tetragonal barium carbide (I4/mmm, No. 139)
functional: DFT (PBEsol)
direction-averaged optical dielectric constant: 3.510

HfS$_2$Se$_2$Sn, atomically thin sheet, +0.5% uniaxial strain along the shortest lattice vector
functional: DFT (PBE)
strain-induced change in total energy: 0.175 meV atom⁻¹
in-plane uniaxial stress (+ tensile, − compressive): 0.325 N/m

BaSrO2 (R-3m), -4.5% biaxial strain in the (0001) plane, other dimensions held
functional: WC
electron effective mass m*: 0.50 m_e

Hf$_2$KO$_6$Sc (I-42m, No. 121)
functional: DFT (PBEsol)
lowest zone-center optical phonon frequency (negative if imaginary): -228.8 1/cm
direction-averaged optical dielectric constant: 4.864
static refractive index n(0) averaged over directions: 2.205
birefringence (n$_e$ − n$_o$): 0.069

β-tin (I4$_1$/amd, No. 141)
functional: r2SCAN+rVV10
D(E) averaged from about 0.2 eV below to about 0.2 eV above E$_F$: 0.434 states/eV per atom
average Fermi velocity: 13.53 10⁵ m/s

As$_4$Ga$_5$P (R3m, No. 160), +0.5% equibiaxial strain in (0001)
functional: GFN1-xTB (tight binding)
strain-induced change in total energy: 0.438 meV atom⁻¹
half-trace of the in-plane stress tensor (compression negative): 0.600 GPa

Cd$_3$PbTe$_4$ (Amm2, No. 38)
functional: PET-OMat-S (machine-learned potential)
lowest zone-center optical phonon frequency (negative if imaginary): 17.09 1/cm

GeO$_8$Si$_3$ (P2/m, No. 10), -1.6% strain applied along the [100] axis
functional: HSE06@PBE
computed bandgap energy: 5.99 eV

RbKTiCl6 (F-43m), +1% uniaxial strain along [001]
functional: DFT (PBEsol)
average volume per atom: 26.3 A^3/atom

CaZn2P2 (P-3m1), -3% biaxial strain in the (10-10) plane
functional: MACE-MPA-0+D3(BJ) (machine-learned potential)
lowest zone-center optical phonon frequency (negative if imaginary): 103.2 1/cm

BiCs$_2$Mg$_2$Sb (P4mm, No. 99)
functional: PET-OMat-S (machine-learned potential)
c$_{44}$: 8.91 GPa

CoNi$_3$Si$_8$ (Pm-3m, No. 221), -0.5% equibiaxial strain in (111)
functional: DFT (PBE)
lattice parameter along the a axis: 5.395 angstrom
D$_{calc}$: 4.862 g/cm³
average nearest-neighbor distance: 2.323 angstrom
shortest center-to-vertex distance in the Ni coordination polyhedron: 2.340 angstrom
longest Ni bond length in the first coordination shell: 2.349 angstrom
ε$_⊥$ (normal to the (111) plane): 0.307 %

vacancy-ordered double perovskite cesium hexachloroplatinate (Fm-3m, No. 225), +0.5% strain applied along the [111] axis
functional: WC
hole effective mass (harmonic mean over directions): 3.351 m_e

C$_2$MoSe$_2$Te (P2/m, No. 10)
functional: DFT-LDA
mean distance between the tellurium site and the 2 closest atoms: 2.070 angstrom

AgTaW$_3$ (Cm, No. 8), -2% strain applied along the [001] axis
functional: DFT (PBE)
remark: doubtful: the average over energy may be far from the value at the Fermi level itself, and can even change the other way
D(E) averaged from about 0.2 eV below to about 0.2 eV above E$_F$: 0.651 states/eV per atom

TlSrLaWO6 (F-43m), on the lattice of KSrLaWO6
functional: HSE06@PBE
computed lowest direct band-gap energy E$_{dir}$: 4.156 eV

O$_9$Pb$_3$TiZr$_2$ (Amm2, No. 38)
functional: r2SCAN+rVV10
electron effective mass m*: 1.29 m_e

CdI2-type MgBr2 (P-3m1), +1% biaxial strain in the (0001) plane
functional: PET-MAD-S 1.6+D3(BJ) (machine-learned potential)
remark: without LO-TO splitting
maximum zone-center phonon frequency (no LO-TO splitting): 316 1/cm

silicon-III, +3% (001) biaxial strain, out-of-plane dimension fixed
functional: EDIP (force field)
remark: without LO-TO splitting
maximum zone-center phonon frequency (no LO-TO splitting): 577 1/cm
measured: unstrained Si (diamond cubic, Fd-3m): highest zone-centre phonon 520.4 cm⁻¹ (Raman spectroscopy)

Au$_2$F$_6$InSc (Fm-3m, No. 225)
functional: PET-MAD-S 1.6 (machine-learned potential)
average volume per atom: 15.0 A^3/atom

P-gold(I) bromide, -0.75% strain applied along the [100] axis
functional: PET-MAD-S 1.6+D3(BJ) (machine-learned potential)
average volume per atom: 27.3 A^3/atom
measured: unstrained AuBr (P42/ncm): volume 28.02 Å³/atom (diffraction)

GeIn$_2$O$_7$Si (Cm, No. 8)
functional: DFT (PBE)
remark: without LO-TO splitting
maximum zone-center phonon frequency (no LO-TO splitting): 1038 1/cm

niobium arsenide (NbAs) (I4$_1$md, No. 109)
functional: PBE+D3(BJ)-ATM
c$_{44}$: 79.11 GPa
Poisson's ratio ν$_H$ in the Hill approximation: 0.278
speed of sound (longitudinal, polycrystalline): 6.041 km s⁻¹
v$_t$ (polycrystal): 3.349 km s⁻¹
Debye temperature Θ$_D$ from the average sound velocity: 430.2 K
measured: Debye temperature 450 K (Weyl semimetal phase, single crystal, calorimetric, thermal relaxation calorimetry)

AlN$_2$OTa (C2/m, No. 12), +0.8% equibiaxial strain in (001)
functional: DFT (PBEsol)
longest O bond length in the first coordination shell: 1.977 angstrom
ε$_⊥$ (normal to the (001) plane): -0.350 %